Q: What does PBE give for yttrium niobate [P2₁, #4]?
A: The orientationally averaged effective hole mass (harmonic average) is 1.973 m₀.

Q: What does r2SCAN+rVV10 give for selenium [Pm3̄m, #221]?
A: The E − E(C2/m) is 19.52 meV/atom.

Experiment gives BaZrO3 (Pm-3m) a shear modulus of 97.2 GPa (polycrystal, 96% dense, 298 K) and a Young's modulus of 243 GPa.
Q: What does PBE give for cubic barium zirconate (initial space group Amm2)?
A: The Voigt–Reuss–Hill shear modulus is 91.30 GPa, the modulus of elasticity (Hill average) is 227.3 GPa, the elastic stiffness c11 is 287.9 GPa, the elastic stiffness c12 is 78.83 GPa and the elastic stiffness c44 is 83.43 GPa.

Task: estimate the rVV10 result for VSnSe₄ [P2/m, #10] (uniaxial strain ε = -4.5% along [010]).
Answer: mean atomic volume 24 Å³ per atom

Task: estimate the PET-MAD-S 1.6 (machine-learned potential) result for Zn2SSe [R3m].
Answer: mean atomic volume 21 Å³ per atom

Task: estimate the LDA (VWN) result for Fe₂Pt₃Ni₃ [P4̄m2, #115].
Answer: D(E) averaged from about 0.2 eV below to about 0.2 eV above E_F 0.964 states/eV per atom, degree of spin polarisation around E_F -54.69 % and largest local magnetic moment (spin contribution) 2.951 Bohr magnetons

Q: What does PBE+U give for Sr₂VAs₂O₉ [Cc, #9]?
A: The largest local magnetic moment (spin contribution) is 1.060 Bohr magnetons.

Q: What does PBEsol give for ScInSi₂O₇ [C2, #5] (biaxially strained by -2% in the (001) plane)?
A: The longest center-to-vertex distance in the Sc coordination polyhedron is 2.136 Å and the ε_zz (z normal to the (001) plane) is 2.180 %.

Task: estimate the r2SCAN+D3(BJ) result for copper aluminum oxide [I4mm, #107] (pressure: 8 GPa).
Answer: D(E) averaged from about 0.2 eV below to about 0.2 eV above E_F 0.280 states/eV per atom and ⟨v_F⟩ 3.074 10⁵ m/s

Experimentally, W (Im-3m) has a volume of 15.85 Å³/atom (diffraction).
Q: What does r2SCAN+rVV10 give for tungsten?
A: The mean atomic volume is 16 Å³ per atom.

Task: estimate the PBEsol result for SnSSe [R3m, #160] (uniaxial strain ε = +0.8% along [11̄00]).
Answer: strain energy 0.294 meV/atom and axial stress under uniaxial loading (tensile positive) 0.504 GPa

Task: estimate the PBEsol result for HfTi₂NiSi₄ [Pm, #6] (-1.5% strain along the [001] axis, no transverse cell relaxation).
Answer: D(E) averaged from about 0.2 eV below to about 0.2 eV above E_F 0.499 states/eV per atom, strain energy 1.853 meV/atom and axial stress under uniaxial loading (tensile positive) -2.709 GPa

Q: What does rev-vdW-DF2 give for LiAuTaCl6 [R3] (-2% uniaxial strain along [1-100])?
A: The mean atomic volume is 23 Å³ per atom.

Q: What does PET-OMat-S (machine-learned potential) give for PtAuNi2Si2 [P3m1]?
A: The bulk modulus B_0 is 138 GPa.

Q: What does optB88-vdW give for Au₃Cu [Pm3̄m, #221]?
A: The bulk modulus B_0 is 143 GPa.

Experiment gives ScRu (Pm-3m) a volume of 16.43 Å³/atom (diffraction).
Task: estimate the SevenNet-0 (machine-learned potential) result for CsCl-type ScRu.
Answer: mean atomic volume 17 Å³ per atom